Computed values

At the optB88-vdW level, Cu2CdSiS4 in #31 shows a cell volume per atom of 19.6 Å³/atom. When it is measured, the volume is 19.24 Å³/atom (diffraction).
According to r2SCANh, CsSnI3 in #62 (remark: it relaxed far from the starting structure) has a cell volume per atom of 47.1 Å³/atom. When it is measured, the volume is 43.59 Å³/atom (300 K, diffraction).
According to MACE-MPA-0 (a learned potential that was trained on PBE), at its own relaxed structure and not DFT's, B2 TiNi has a cell volume per atom of 13.7 Å³/atom. In the lab, TiNi (P21/m) shows a volume of 13.70 Å³/atom (diffraction).
According to DFT-LDA, zircon-type YbPO4 has a cell volume per atom of 11.2 Å³/atom. In the lab, YbPO4 (I41/amd) shows a volume of 11.52 Å³/atom (diffraction).
According to r2SCAN+D3, BaSn5 in #191 has a cell volume per atom of 29.7 Å³/atom.
According to optB86b-vdW, AgIO3 in #29 has a cell volume per atom of 15.2 Å³/atom. Measurements on it find a volume of 15.94 Å³/atom (diffraction).
At the revPBE+D3 level, green phase BaYb2CuO5 shows a cell volume per atom of 13.4 Å³/atom. Experiment gives it a volume of 13.28 Å³/atom (diffraction).
At the HSE06+D3 level, GaN shows a cell volume per atom of 11.1 Å³/atom. Experimentally, it has a volume of 11.52 Å³/atom (diffraction).
According to r2SCAN+D3, tetragonal CsAuCl3 perovskite in I4/mmm has a cell volume per atom of 29.6 Å³/atom. In experiments on it, the volume is 30.49 Å³/atom (diffraction).
According to optB86b-vdW, fluorite-type LuH2 has a cell volume per atom of 10.3 Å³/atom. As measured, LuH2 (Fm-3m) has a volume of 10.62 Å³/atom (diffraction).
According to DFT-LDA, almandine (Fe3Al2Si3O12) has a cell volume per atom of 9.2 Å³/atom. Measurements on it find a volume of 9.57 Å³/atom (293 K, diffraction).
According to B3LYP, ErPdSb in #216 has a cell volume per atom of 24.1 Å³/atom.
At the optB86b-vdW level, K3NaSn3Se8 in #125 shows a cell volume per atom of 30.1 Å³/atom.
At the vdW-DF-cx level, Ba5Ta4O15 in P-3m1 shows a cell volume per atom of 14.2 Å³/atom. Experimentally, it has a volume of 14.29 Å³/atom (298 K, diffraction).
At the PBE+D3 level, tetragonal FeTe shows a cell volume per atom of 20.4 Å³/atom. Measurements on FeTe (P63/mmc) find a volume of 17.67 Å³/atom (diffraction).
At the OFR2 level, IrSi3 in #186 shows a cell volume per atom of 15.4 Å³/atom. As measured, it has a volume of 13.57 Å³/atom (diffraction).
At the MS2 level, PrScO3 in #62 shows a cell volume per atom of 13.0 Å³/atom. As measured, it has a volume of 13.01 Å³/atom (298 K, diffraction).
According to BEEF-vdW, NaIn(TeO3)2 in #61 has a cell volume per atom of 16.0 Å³/atom. In experiments on it, the volume is 14.96 Å³/atom (298 K, diffraction).
According to LAK, AlB2-type ZrB2 in P6/mmm has a cell volume per atom of 10.5 Å³/atom. Experimentally, it has a volume of 10.18 Å³/atom (diffraction).
According to BEEF-vdW, Nb has a cell volume per atom of 18.2 Å³/atom. As measured, Nb (Im-3m) has a volume of 18.07 Å³/atom (diffraction).
At the PET-OMat (a learned potential that was trained on PBE), at its own relaxed structure and not DFT's level, hexagonal WC in P-6m2 shows a cell volume per atom of 10.6 Å³/atom. As measured, it has a volume of 10.32 Å³/atom (diffraction).
According to BLYP, Tl3AsS4 in #62 (remark: it relaxed far from the starting structure) has a cell volume per atom of 36.0 Å³/atom. In experiments on it, the volume is 27.39 Å³/atom (diffraction).
At the optB88-vdW level, scheelite-type PbWO4 shows a cell volume per atom of 15.3 Å³/atom. In experiments on it, the volume is 15.28 Å³/atom (diffraction).
According to rev-vdW-DF2, VCo3 in #194 has a cell volume per atom of 10.6 Å³/atom. When VCo3 (P6/mmm) is measured, the volume is 11.21 Å³/atom (diffraction).
At the r2SCAN0 level, fcc Ca in Fm-3m shows a cell volume per atom of 44.4 Å³/atom. As measured, it has a volume of 43.93 Å³/atom (298 K, diffraction).
According to r2SCAN+D3, ZrS3 in #11 has a cell volume per atom of 20.8 Å³/atom.
According to rVV10, BaSn2S5 in #56 has a cell volume per atom of 26.1 Å³/atom. Experiment gives it a volume of 25.21 Å³/atom (293 K, diffraction).
At the r2SCAN+rVV10 level, B1 LaSb shows a cell volume per atom of 34.8 Å³/atom. As measured, it has a volume of 34.17 Å³/atom (diffraction).
According to r2SCAN-L, YbAl2 in Fd-3m has a cell volume per atom of 19.7 Å³/atom.
At the DFT (PBEsol) level, A15 V3Ir in #223 shows a cell volume per atom of 13.2 Å³/atom. In the lab, it shows a volume of 13.70 Å³/atom (diffraction).
According to DFT (PBE), cubic Laves phase ScIr2 has a cell volume per atom of 16.9 Å³/atom. Experiment gives it a volume of 16.53 Å³/atom (diffraction).
At the MS2 level, CeMoO4Cl in #7 shows a cell volume per atom of 15.7 Å³/atom. Experimentally, it has a volume of 15.71 Å³/atom (297 K, diffraction).